Computed values

Pd₃P₂S₈ (P3̄m1) by PBE => calculated widest band gap in the vicinity of the Fermi level 1.341 eV, calculated highest occupied to lowest unoccupied eigenvalue gap 1.341 eV; vs experiment: optical gap = 2.2 eV (approximate value)
InB5Al2N8 (I-4m2), neutral Al-on-B antisite (4-fold site), 32-atom cell by HSE06@PBE => calculated widest band gap in the vicinity of the Fermi level 4.497 eV, calculated highest occupied to lowest unoccupied eigenvalue gap 4.497 eV
Mg₄GeSiO₈ (P3m1), neutral missing Mg atom (site 2 of 2), calculated in a cell of 28 atoms by PBEsol => calculated widest band gap in the vicinity of the Fermi level 3.638 eV, calculated highest occupied to lowest unoccupied eigenvalue gap 0.000 eV
B₂SbAs (P4̄m2), Ge atom occupying an As lattice site, doped with 10% germanium by mBJ => calculated widest band gap in the vicinity of the Fermi level 1.269 eV, calculated highest occupied to lowest unoccupied eigenvalue gap 0.000 eV
AlGa₂InO₆ (R3), neutral Ga-on-In antisite, calculated in a cell of 40 atoms by PBE0@PBE => calculated widest band gap in the vicinity of the Fermi level 5.029 eV, calculated highest occupied to lowest unoccupied eigenvalue gap 5.029 eV
Rb₂TeSe₄ (C2/m) by r2SCAN => calculated widest band gap in the vicinity of the Fermi level 1.226 eV, calculated highest occupied to lowest unoccupied eigenvalue gap 1.226 eV
PI₃ (R3̄), neutral missing I atom, calculated in a cell of 32 atoms by PBE+D3(BJ) => calculated widest band gap in the vicinity of the Fermi level 0.664 eV, calculated highest occupied to lowest unoccupied eigenvalue gap 0.664 eV
GaAl₂N₃ (I4/mmm), C atom occupying a N lattice site (next to 2 Al and 4 Ga), 1 out of 15 by r2SCAN => calculated widest band gap in the vicinity of the Fermi level 2.442 eV, calculated highest occupied to lowest unoccupied eigenvalue gap 0.000 eV; vs experiment: GaAl2N3 (alloy, P63mc): band gap = 4.87 eV (film, optical transmittance and reflectance)